Calculated properties

Within rev-vdW-DF2, AsI3 in R-3, #148 (pressure: 1 GPa) is found to have a lowest optical-branch frequency at the BZ center (negative for an imaginary mode) of 45.78 cm^-1. Al2LiNaO4 in C2221, #20 was studied in PBEsol, where its harmonic mean of the directional hole effective masses equals 2.672 m0, its Voigt–Reuss–Hill shear modulus equals 42.95 GPa, its E_VRH equals 110.2 GPa, its Poisson's ratio ν_H in the Hill approximation equals 0.284 and its longitudinal acoustic velocity (polycrystalline average) equals 7.324 km s⁻¹. When PdTe2 (P-3m1) is measured, the volume is 23.90 Å³/atom (113 K, diffraction). Within PBE, PdTe2 in Pa-3, #205 is found to have an atomic volume of 25 Å³ per atom. Within PBEsol, CrPtO2 in C2/m, #12 (+2.4% strain applied along the [001] axis) is found to have an atomic volume of 11 Å³ per atom. Within LDA, VMoTe4 in P-6m2, #187 is found to have a calculated E_g of 0.0 eV. VWS4 in P-6m2, #187 was studied in r2SCAN+rVV10 (remark: doubtful: it includes the strain energy of another functional's geometry), where its formation energy equals -1.1 eV atom⁻¹. Within GFN1-xTB (tight binding), Ge2SiC in P-4m2, #115 is found to have a calculated E_g of 0.0 eV. Within PBEsol, Rb2Ni3S4 in Fmmm is found to have a formation energy of -0.8 eV atom⁻¹. Within rSCAN, TiNbO4 in I-4m2 (+2.4% biaxial strain in the (001) plane, other dimensions held) is found to have a D(E) averaged from about 0.2 eV below to about 0.2 eV above E_F of 0.409 states/eV per atom, a spin polarization near the Fermi level of 75.31 % and a maximum atom-resolved spin moment of 0.496 Bohr magnetons. Within rev-vdW-DF2, Sb2O3 in Fd-3m (+0.5% biaxial strain in the (001) plane) is found to have a ΔE vs. the undeformed cell of 0.029 meV atom⁻¹ and a mean in-plane stress (negative in compression) of 0.249 GPa. MoWN2 in Imm2, #44 ((001) in-plane biaxial strain of +1.2%) was studied in PET-OMat-S (machine-learned potential), where its atomic volume equals 10 Å³ per atom. SnKP in P63mc, #186 was studied in PBEsol, where its harmonic mean of the directional hole effective masses equals 0.383 m0, its Voigt–Reuss–Hill shear modulus equals 20.03 GPa, its E_VRH equals 49.55 GPa, its C11 equals 67.97 GPa and its C12 equals 20.34 GPa. m-HfO2 (-2% strain applied along the [001] axis) was studied in optB88-vdW (remark: doubtful), where its harmonic mean of the directional hole effective masses equals 2.448 m0. CaSrZr2O6 in P4/mmm was studied in MACE-MPA-0 (machine-learned potential) (remark: without LO-TO splitting), where its highest phonon wavenumber at q = 0 (without LO–TO splitting) equals 798 cm^-1. Ti2Y2O5S2 in I4/mmm, #139 (pressure: 4 GPa) was studied in PET-MAD-S 1.6+D3(BJ) (machine-learned potential), where its atomic volume equals 14 Å³ per atom. When CuI (P63mc) is measured, the volume is 28.51 Å³/atom (diffraction). Within PBE+D2, wurtzite CuI is found to have an atomic volume of 26 Å³ per atom.